Calculated properties

δ-SnAu (P6_3/mmc, hexagonal); PET-OMAD-S (machine-learned potential) (remark: without LO-TO splitting); highest-frequency Γ mode without LO–TO splitting: 159 cm⁻¹
TiAgAl2 (P4/mmm), at 3 GPa; EAM (force field) (remark: doubtful: it relaxed to a cell whose proportions differ from the given one's by over 8%; without LO-TO splitting); highest-frequency Γ mode without LO–TO splitting: 294 cm⁻¹
zinc-blende InP (F-43m), -1% uniaxial strain along [111]; PET-MAD-S 1.6+D3(BJ) (machine-learned potential) (remark: without LO-TO splitting); highest-frequency Γ mode without LO–TO splitting: 300 cm⁻¹ [lab value: unstrained InP (zinc blende (B3), F-43m): highest zone-centre phonon 306.9 cm⁻¹ (confocal micro-Raman)]
yttrium scandium aluminum nitride YSc3AlN5 (Cm, monoclinic); PET-OMat-S (machine-learned potential) (remark: without LO-TO splitting); highest-frequency Γ mode without LO–TO splitting: 649 cm⁻¹
indium gallium selenide In3GaSe4 (I-42m, tetragonal), -0.5% biaxial strain in the (001) plane; CHGNet 0.3.0 (machine-learned potential) (remark: without LO-TO splitting); highest-frequency Γ mode without LO–TO splitting: 190 cm⁻¹
beryllium selenate (I-4, tetragonal); PBEsol (remark: without LO-TO splitting); highest-frequency Γ mode without LO–TO splitting: 866 cm⁻¹
tungsten molybdenum oxide WMoO4 (Cm, monoclinic); PET-OMat-S+D3(BJ) (machine-learned potential) (remark: without LO-TO splitting); highest-frequency Γ mode without LO–TO splitting: 663 cm⁻¹
gamma-titanium aluminide (P4/mmm, tetragonal); PET-OMAD-S (machine-learned potential) (remark: without LO-TO splitting); highest-frequency Γ mode without LO–TO splitting: 304 cm⁻¹
zirconium aluminum nitride Zr4AlN3 (P6_3/mmc, hexagonal); MACE-MPA-0 (machine-learned potential) (remark: without LO-TO splitting); highest-frequency Γ mode without LO–TO splitting: 504 cm⁻¹
α-NiS (P63/mmc); SevenNet-l3i5 (machine-learned potential) (remark: without LO-TO splitting); highest-frequency Γ mode without LO–TO splitting: 299 cm⁻¹ [lab value: NiS (R3m): highest zone-centre phonon 370 cm⁻¹ (Raman)]
titania (P6_222, hexagonal), -4.5% biaxial strain in the (11-20) plane, other dimensions held; PBEsol (remark: without LO-TO splitting); highest-frequency Γ mode without LO–TO splitting: 1053 cm⁻¹ [lab value: unstrained TiO2 (rutile, P42/mnm): highest zone-centre phonon 826 cm⁻¹ (B2g, highest Raman-active mode)]
In2AsAlN4 (I-42m); PET-MAD-S 1.6 (machine-learned potential) (remark: without LO-TO splitting); highest-frequency Γ mode without LO–TO splitting: 642 cm⁻¹
scandium aluminum gallium oxide Sc2AlGaO6 (R3, rhombohedral); PET-OMat-S (machine-learned potential) (remark: without LO-TO splitting); highest-frequency Γ mode without LO–TO splitting: 657 cm⁻¹
cadmium lead telluride CdPbTe2 (P3m1, trigonal); SevenNet-l3i5 (machine-learned potential) (remark: without LO-TO splitting); highest-frequency Γ mode without LO–TO splitting: 135 cm⁻¹
hafnium titanate (I-4m2, tetragonal), at 10 GPa; PBEsol (remark: without LO-TO splitting); highest-frequency Γ mode without LO–TO splitting: 732 cm⁻¹
Hg6TeS2Se3 (C2, monoclinic); Stillinger-Weber (force field) (remark: without LO-TO splitting); highest-frequency Γ mode without LO–TO splitting: 334 cm⁻¹
SnGe4Si (P3m1, trigonal), -2.25% biaxial strain in the (11-20) plane, other dimensions held; GFN1-xTB (tight binding) (remark: without LO-TO splitting); highest-frequency Γ mode without LO–TO splitting: 377 cm⁻¹
cubic perovskite RbMgF3 (Pm-3m); PBEsol (remark: without LO-TO splitting); highest-frequency Γ mode without LO–TO splitting: 406 cm⁻¹
lutetium niobate (P-4m2, tetragonal); PBEsol (remark: without LO-TO splitting); highest-frequency Γ mode without LO–TO splitting: 656 cm⁻¹
β-indium monoselenide, -0.8% biaxial strain in the (0001) plane; PBE+D3(BJ) (remark: without LO-TO splitting); highest-frequency Γ mode without LO–TO splitting: 226 cm⁻¹ [lab value: unstrained InSe (P63/mmc): highest zone-centre phonon 227 cm⁻¹ (micro-Raman at room temperature)]
willemite-II silicon nitride, at 4 GPa; WC (remark: without LO-TO splitting); highest-frequency Γ mode without LO–TO splitting: 941 cm⁻¹ [lab value: Si3N4 (P63/m) at ambient pressure: highest zone-centre phonon 1047 cm⁻¹ (Raman)]
lead tin niobium oxide Pb3SnNb2O9 (P4/mmm, tetragonal); MACE-MPA-0 (machine-learned potential) (remark: without LO-TO splitting); highest-frequency Γ mode without LO–TO splitting: 601 cm⁻¹
calcium lead titanium oxide CaPbTi2O6 (Amm2, orthorhombic); PBE (remark: without LO-TO splitting); highest-frequency Γ mode without LO–TO splitting: 793 cm⁻¹
cubic perovskite magnesium metatitanate; WC (remark: without LO-TO splitting); highest-frequency Γ mode without LO–TO splitting: 641 cm⁻¹ [lab value: MgTiO3 (R-3): highest zone-centre phonon 714 cm⁻¹ (powder, 293 K, Raman spectroscopy)]